Computed values

Zr₂CaBaO₆ (P4/mmm) | PBEsol (remark: doubtful) | hole mass (harmonic mean over directions): 1.234 m_e
Cu2GaAlO4 (P-3m1) | PBEsol | formation energy: -1.72 eV/atom
beta-silicon nitride, (10-10) biaxial strain, ε = -2% | PBE | volume: 10.4 Å³/atom; vs lab value: unstrained Si3N4 (P63/m): volume = 10.39 Å³/atom (200 K, diffraction)
strontium iodide (Fm-3m), (001) biaxial strain, ε = +1.5% | HSE06@PBE | calculated band gap: 3.99 eV
VMo₂WO₈ (Pmm2) | rev-vdW-DF2 | density: 6.823 g/cm³ | mean distance to the nearest neighbour: 2.009 Å | lattice constant a: 2.810 Å | lattice constant b: 9.887 Å | lattice constant c: 4.859 Å | mean distance from the O site to its 3 nearest neighbours: 2.015 Å
RuNbO4 (Cmmm) | PBE | lattice constant a: 6.698 Å | lattice constant b: 6.736 Å | lattice constant c: 3.047 Å | density: 6.233 g/cm³ | mean distance to the nearest neighbour: 2.014 Å
BaSrZrTiO6 (F-43m) | PBE | formation energy: -3.18 eV/atom
romarchite (stannous oxide) | LDA | density of states within about 0.2 eV of the Fermi level: 0.054 states/eV per atom